Q: What does r2SCAN+D3 give for nine-layer rhombohedral barium ruthenium trioxide?
A: The spin moment of ruthenium is 0.86 Bohr magnetons.

Task: estimate the revTPSS result for modified-fluorite ruthenia.
Answer: spin moment of ruthenium 0.00 Bohr magnetons

Q: What does HSEsol give for Ba4Ru3O10 [Cmce]?
A: The spin moment of ruthenium is 1.18 Bohr magnetons.
Experimentally, Ba4Ru3O10 (Cmce) has an ordered moment of 1 μB (for Ru, neutron powder diffraction).